Task: estimate the DFT-PBEsol result for the indium gallium aluminum nitride InGa3Al2N6 (space group P3m1).
Answer: m_e* 0.18 m_0

Task: estimate the PET-OMAD-S (machine-learned potential) result for intermetallic Au2Na (space group Fd-3m).
Answer: cell volume per atom 20 Å3/atom
Measurements on it find a volume of 20.16 Å³/atom (diffraction).